First-principles data

| Compound | Symmetry | Functional | V/N [Å³/atom] | experimental value |
|---|---|---|---|---|
| sodium scandium pyrophosphate | P2₁/c | r2SCAN+rVV10 | 13 | volume = 13.09 Å³/atom (293 K, diffraction) |